DFT results

crystal, space group, method, result, experiment
ordered Zr₀.₅Ti₀.₅O₂, "P2₁, monoclinic", r2SCAN+rVV10, shear modulus 93 GPa; Young's modulus 235 GPa, "Zr0.5Ti0.5O2 (alloy, Pbcn): Young's modulus = 161 GPa (impulse excitation on ceramics of several porosities)"
Ti₃Mo₄C₇, "R3m, rhombohedral", r2SCAN, volume 10.2 Å³/atom, -
Al7Si, Fm-3m, r2SCAN, bulk modulus 91 GPa, -
ThSeS, "F-43m, cubic", "MPB, on r2SCAN with the gap of HSE06", shortest wavelength at which a waveguide's dispersion is anomalous 694 nm, -